Computed values

Q: What does SCAN give for tetragonal strontium hafnium ruthenium oxide (Sr2HfRuO6) (I4/m) (+2.4% uniaxial deformation along [100]) (remark: doubtful)?
A: The volume is 12.9 Å³ per atom.

Task: estimate the DFT-PBEsol result for monoclinic Pd2GeSi (P21) (+3% biaxial strain parallel to (100)).
Answer: volume 15.3 Å³ per atom

Task: estimate the Stillinger-Weber (force field) result for rhombohedral Zn2STe (R3m).
Answer: volume 24.3 Å³ per atom

Task: estimate the DFT-PBE result for Ba2TiRuO6 (Fm-3m) (started as Fm-3m).
Answer: volume 13.1 Å³ per atom

Q: What does PBE+D3(BJ) give for Al4Se3S (P3m1)?
A: The volume is 23.8 Å³ per atom.

Q: What does DFT-PBEsol give for CdZn2O3 (Imm2)?
A: The volume is 13.1 Å³ per atom.

Task: estimate the DFT-PBEsol result for orthorhombic titanium silicide (TiSi) (Cmmm) (-0.5% biaxial strain parallel to (010)).
Answer: volume 14.1 Å³ per atom

Task: estimate the MEAM (force field) result for cubic Co-Cu compound CoCu (Fd-3m).
Answer: volume 11.6 Å³ per atom

Q: What does PET-MAD-S 1.6+D3(BJ) (machine-learned potential) give for monoclinic cadmium zinc oxide (CdZnO2) (Cm)?
A: The volume is 13.7 Å³ per atom.

Task: estimate the MEAM (force field) result for tetragonal Fe-Co-Ni compound Fe4Co3Ni (P4/mmm).
Answer: volume 11.6 Å³ per atom

Q: What does DFT-PBE give for hexagonal SiSn (P63mc)?
A: The volume is 27.8 Å³ per atom.

Task: estimate the DFT-PBEsol result for tetragonal lead zirconium tin oxide (Pb3Zr2SnO9) (P4/mmm) (at 3 GPa).
Answer: volume 13.8 Å³ per atom

Q: What does PW91 give for cubic Au-Zn compound AuZn3 (Pm-3m)?
A: The volume is 14.9 Å³ per atom.
Experiment gives AuZn3 (Pm-3n) a volume of 15.43 Å³/atom (diffraction).

Task: estimate the DFT-PBE result for cubic cesium copper fluoride (Cs2CuF6) (Fm-3m) (-2% uniaxial deformation along [111]).
Answer: volume 20.9 Å³ per atom
Experiment gives unstrained Cs2CuF6 (Fm-3m) a volume of 19.41 Å³/atom (diffraction).

Q: What does rigid-ion Morse (force field) give for rhombohedral TiBaO3 (-0.5% uniaxial deformation along [0001]) (remark: doubtful)?
A: The volume is 12.8 Å³ per atom.
As measured, unstrained TiBaO3 (R3m) has a volume of 12.84 Å³/atom (diffraction).

Q: What does DFT (r2SCAN) give for tetragonal SnSi4Ge5 (I-4m2) (-3.6% biaxial strain parallel to (001))?
A: The volume is 21.6 Å³ per atom.